Calculated properties

Calculations on β-SrSi2 (-2.4% [001] uniaxial strain) with PBEsol yield a DOS near EF (about ±0.2 eV) of 0.289 states/eV per atom, an energy difference ΔE with respect to the unstrained lattice of 5.929 meV/atom and a uniaxial normal stress (compression negative) of -3.667 GPa.
With rev-vdW-DF2, we obtain for h-BN (space group P63/mmc) (+2.4% [1-100] uniaxial strain) a cell length a of 2.552 angstrom, a lattice parameter c of 6.555 angstrom, a density ρ of 2.262 g/cc, a mean nearest-neighbour (NN) spacing of 1.456 angstrom, a shortest B–neighbor distance in the first coordination shell of 1.456 angstrom and a longest center-to-vertex distance in the B coordination polyhedron of 1.477 angstrom. In experiments on unstrained BN (hexagonal (B12), P63/mmc), a = 2.51, c = 6.7 Å. In experiments on unstrained BN (hexagonal, P63/mmc), the density is 2.25 g/cm³ (theoretical).
Calculations on B82 InNi2 (4 GPa) with PET-OMAD-S (machine-learned potential) yield a mean atomic volume of 13.1 Å³ per atom. When InNi2 (P63/mmc) at ambient pressure is measured, the volume is 13.56 Å³/atom (diffraction).
Calculations on SnMgS2 (space group P4/nmm) (4 GPa) with LDA yield an effective mass of electrons of 0.42 m₀.
Calculations on ZnSr2TeO6 (space group C2/m) ((001) plane strained biaxially by -0.75%) with PET-MAD-S 1.6+D3(BJ) (machine-learned potential) yield an energy difference ΔE with respect to the unstrained lattice of 1.134 meV/atom and an average of the two in-plane principal stresses (tension taken as positive) of -1.975 GPa.
Calculations on a 2D slab of CoFeO4 (+2% equibiaxial in-plane strain) with CHGNet 0.3.0 (machine-learned potential) yield an energy difference ΔE with respect to the unstrained lattice of 2.447 meV/atom and an average in-plane stress σ2D (+ tensile, − compressive) of 1.174 N/m.
Calculations on V2H (space group C222) ((100) plane strained biaxially by -0.8%) with PET-MAD-S 1.6 (machine-learned potential) yield a mean atomic volume of 9.7 Å³ per atom.
With MACE-MPA-0 (machine-learned potential), we obtain for SnNbO4 (space group P2/c) an incompressibility of 124 GPa.